Crystal & Space group & Case & Theory & Remark & Result & experiment \\
\hline
zinc-blende InP & F-43m & +1% biaxial strain in the (110) plane & PBEsol & - & bulk modulus 63 GPa & unstrained InP (F-43m): bulk modulus 72.7 GPa \\
cubic BAs & F-43m & - & GW (G0W0@LDA) & - & calculated band gap 1.86 eV & band gap 1.8 eV (approximate value) \\
tetragonal PbTiO₃ & - & - & SevenNet-0 (machine-learned potential) & doubtful: it relaxed to a cell whose proportions differ from the given one's by over 8% & volume 14.3 Å³/atom & volume 12.68 Å³/atom (298 K, diffraction) \\
rhombohedral molybdenum vanadium carbide (MoVC₂) & R3m & - & r2SCAN & - & formation energy 0.16 eV/atom & - \\
tetragonal VGeSi & I4mm & - & PET-OMAD-S (machine-learned potential) & - & lowest optical phonon at the zone centre (negative if imaginary) 219.3 cm⁻¹ & - \\
CaAlSiH & P3m1 & -2% biaxial strain in the (0001) plane & GLLB-SC & - & electron effective mass 0.35 m_e & - \\
tetragonal intermetallic Mo₂PtCu & P4mm & - & PET-OMat-S (machine-learned potential) & without LO-TO splitting & highest zone-center phonon 242 cm-1 & - \\
3R-CaSi₂ & R3̄m & -1.2% strain applied along the [112̄0] axis & PET-OMat-S (machine-learned potential) & - & volume 22.5 Å³/atom & unstrained CaSi2 (P-3m1): volume 22.25 Å³/atom (diffraction) \\
hexagonal titanium ruthenium carbide (Ti₂RuC) & P6₃/mmc & - & PBEsol & without LO-TO splitting & highest zone-center phonon 618 cm-1 & - \\
trigonal intermetallic AlRh & P3m1 & - & PBEsol & - & density 7.579 g/cm³; mean distance to the nearest neighbour 2.482 Å; lattice constant a 2.805 Å; lattice constant c 8.354 Å; mean distance from the Rh site to its 12 nearest neighbours 2.718 Å & AlRh (Pm-3m): density 8.1 g/cm³ (X-ray) \\
L12 ScAl₃ & Pm3̄m & - & PBEsol & - & Poisson's ratio (Hill average) 0.177; longitudinal speed of sound in a polycrystal 7.895 km/s; transverse speed of sound in a polycrystal 4.946 km/s; elastic Debye temperature 632.8 K & Poisson's ratio 0.201 \\
hcp Ag & P6₃/mmc & hcp (A3) input geometry & r2SCAN & - & resistivity times mean free path, ρλ (in the basal plane) 8.257 10⁻¹⁶ Ω m²; resistivity times mean free path, ρλ (along c) 8.874 10⁻¹⁶ Ω m²; energy relative to the fcc structure 4.97 meV/atom & - \\